DFT results

We ran PBE on Ge2 Nb1 Si2 Ti3 in Pmmm, #47 (at 2.5 GPa) and found that its computed energy band gap is 0.00 eV.
When Al1 Ga1 In1 P3 in P3m1, #156 is calculated with GLLB-SC, the harmonic average of the effective mass of holes over crystal directions is 0.291 m_e.
When cubic perovskite BaRuO3 in Pm-3m (+2.25% shear strain between [110] and [001]) is calculated with revTPSS, the net magnetization is 0.43 Bohr magnetons per atom. Experimentally, unstrained BaRuO3 (3C cubic perovskite, Pm-3m) has a saturation moment per atom of 0.16 μB.
When Ge8 S2 Se5 Te1 in Pm, #6 is calculated with rev-vdW-DF2, the ΔHf is -0.25 eV/atom.
We ran PET-OMat-S (machine-learned potential) on FeCoPtNi5 in P4/mmm and found that its incompressibility is 181 GPa.
We ran PBE on ordered IrGe₀.₂₅Si₀.₇₅ in R3, #146 (remark: doubtful) and found that its near-Fermi-level density of states (DOS, window half-width ≈ 0.2 eV) is 0.106 states/eV per atom.
We ran LDA on B2 TiPt and found that its near-Fermi-level density of states (DOS, window half-width ≈ 0.2 eV) is 1.400 states/eV per atom and its average vF is 4.001 10⁵ m/s.
When wurtzite InP is calculated with RPBE+D3, the V/N is 26.1 Å^3/atom. As measured, InP (F-43m) has a volume of 25.03 Å³/atom (diffraction).
We ran r²SCAN on Cd2 O4 Pb1 in Pbam, #55 and found that its V/N is 13.5 Å^3/atom.
When Al1 Ga1 O3 in R3c, #161 (-3% uniaxial strain along [0001]) is calculated with PBEsol, the energy difference ΔE with respect to the unstrained lattice is 8.922 meV atom⁻¹ and the stress along the uniaxial loading direction (positive for tension) is -9.993 GPa.
When ScYO3 in Cm is calculated with r²SCAN, the low-frequency dielectric constant is 34.7. Experiment gives ScYO3 (amorphous) a static permittivity of 17 (film).
When B2 N1 P1 in P3m1, #156 is calculated with PBE (remark: without LO-TO splitting), the highest phonon wavenumber at q = 0 (without LO–TO splitting) is 953 cm^-1.
We ran PBEsol on Nb1 O8 Ti2 W1 in Pm, #6 (+2.4% biaxial strain in the (100) plane) and found that its longest center-to-vertex distance in the O coordination polyhedron is 2.080 angstrom and its lattice strain perpendicular to the (100) planes is -3.097 %.
We ran HSE06@PBE on a two-dimensional crystal of Ga4 S1 Se1 Te2 (-1.2% biaxial strain in its plane) (remark: doubtful) and found that its ionization energy is 5.68 eV.
We ran PBEsol on a two-dimensional crystal of Ca1 Cl4 Zn1 and found that its computed smallest valence-to-conduction band gap at the same k-point is 4.318 eV.
We ran LDA on Co1 Cu2 Se4 Sn1 in Fmm2, #42 (+1.5% shear strain between [100] and [010]) and found that its average nearest-neighbour interatomic distance is 2.329 angstrom, its smallest first-neighbour distance of copper is 2.351 angstrom and its longest center-to-vertex distance in the Cu coordination polyhedron is 2.354 angstrom.
We ran PET-MAD-S 1.6 (machine-learned potential) on ordered Ga₀.₈Al₀.₂N in R-3m, #166 and found that its V/N is 9.1 Å^3/atom.
When Pt1 S3 Se1 Sn1 in P3m1, #156 (-1.6% biaxial strain in the (0001) plane) is calculated with PBE+D3(BJ), the lattice strain perpendicular to the (0001) planes is 1.727 %.
We ran WC on Ba1 Mg1 Si1 in P4/nmm, #129 and found that its V/N is 27.5 Å^3/atom. In the lab, it shows a volume of 27.88 Å³/atom (diffraction).
We ran r²SCAN on Mo₃AlC₂ MAX phase (+2.4% biaxial strain in the (0001) plane) and found that its near-Fermi-level density of states (DOS, window half-width ≈ 0.4 eV) is 0.711 states/eV per atom, its energy difference ΔE with respect to the unstrained lattice is 16.57 meV atom⁻¹ and its half-trace of the in-plane stress tensor (compression negative) is 8.346 GPa.
We ran PBE on Li4PCl in R-3m and found that its computed energy band gap is 0.75 eV.
When W2V3C5 in I-4m2 is calculated with LDA, the near-Fermi-level density of states (DOS, window half-width ≈ 0.2 eV) is 0.637 states/eV per atom.
When Cu1 Eu2 Hg8 in P4/mmm, #123 is calculated with PBE+U, the unit-cell parameter a is 4.813 angstrom and the length of lattice vector c is 12.66 angstrom.
When Al1 N1 in F-43m, #216 is calculated with HSE03, the computed energy band gap is 4.31 eV. In the lab, it shows a band gap of 5.4 eV (zincblende, 0 K).
We ran r2SCAN+D3(BJ) on 2H-NbTe2 in P63/mmc and found that its computed energy band gap is 0.00 eV. As measured, NbTe2 (C2/m) has a band gap of 0 eV (a metal, no gap).
We ran PBE on AgInS2 in Pmn21 (remark: doubtful: it relaxed to a cell whose proportions differ from the given one's by over 8%) and found that its near-Fermi-level density of states (DOS, window half-width ≈ 0.4 eV) is 0.086 states/eV per atom and its E − E(I-42d ordering) is 69.83 meV atom⁻¹.
We ran LDA on VOs2Al in Fm-3m and found that its lowest Γ-point phonon frequency excluding acoustic modes (imaginary reported as negative) is 197.8 cm^-1.
We ran PET-MAD-S 1.6 (machine-learned potential) on Pd1 Pt1 Te4 in P2/m, #10 and found that its lowest Γ-point phonon frequency excluding acoustic modes (imaginary reported as negative) is 72.04 cm^-1.
When WMoO6 in P21 (-1.5% uniaxial strain along [010]) is calculated with PW91, the V/N is 14.1 Å^3/atom.
When CoPd in R-3m (-1.5% uniaxial strain along [0001]) is calculated with LDA, the near-Fermi-level density of states (DOS, window half-width ≈ 0.2 eV) is 1.122 states/eV per atom, the average vF is 3.496 10⁵ m/s, the spin polarization P close to the Fermi level is -73.90 % and the highest spin magnetic moment among all atomic sites is 1.855 μ_B. Experiment gives unstrained CoPd (phase not stated) an ordered moment of 2 μB (for Co, neutron diffraction).
We ran PET-OMat-S (machine-learned potential) on C5 Ge3 Si7 Zr1 in Pm, #6 and found that its lowest Γ-point phonon frequency excluding acoustic modes (imaginary reported as negative) is 84.15 cm^-1.
We ran PBE on N2 Ta1 V1 in P-6, #174 (at 4.5 GPa) and found that its V/N is 10.4 Å^3/atom.